r²SCAN+rVV10 run on Hg3As2Se6 (I-43m) finished: calculated Eg^dir = 1.58 eV
r2SCAN run on ZrZnIn (No. 194) finished: total magnetic moment per atom = 0.00 μB per atom
r2SCAN run on KNaTiGeO₅ (No. 129) finished: volume = 13.7 Å³ per atom
r2SCAN run on γ-brass Co₂Zn₁₁ finished: incompressibility = 115 GPa
r2SCAN run on CoPd4Pt2Cu (P4/mmm) (remark: the magnetic order is undecided) finished: total magnetic moment per atom = 0.45 μB per atom
r2SCAN run on Y₄Mg₃Si₂ (No. 38), (110)-oriented surface finished: workfunction = 3.50 eV
r²SCAN+rVV10 run on double perovskite Sr₂CdTeO₆ finished: volume = 13.6 Å³ per atom
r2SCAN run on Hf₂TiOs₂Pt₂ (No. 139) finished: total magnetic moment per atom = 0.00 μB per atom
HSE06 with spin-orbit coupling run on ReSeS (F-43m) finished: calculated band gap = 1.03 eV [measured: ReSeS (alloy, P-1): optical gap 1.39 eV (exciton peak in optical absorption)]
r2SCAN run on Pt₅Al₂Ge (No. 55) finished: G = 38 GPa, modulus of elasticity in tension = 107 GPa
r2SCAN run on GaTaTe2 (P-6m2), (10-11) surface finished: γ_surf = 0.05 J/m^2
r2SCAN run on Sr₂Hf₆N₉ (No. 162) finished: incompressibility = 172 GPa
PBEsol run on K₂Y₂PtTiO₈ (No. 4) finished: G = 45 GPa, modulus of elasticity in tension = 118 GPa
HSE06 run on Rb2ZnO2 (Ibam) finished: calculated band gap = 3.57 eV
r2SCAN run on Nb₅Ge₂B (No. 140) finished: total magnetic moment per atom = 0.00 μB per atom
r²SCAN+U run on Sr5Mn5O13 (P4/m) finished: E_form = -2.59 eV per atom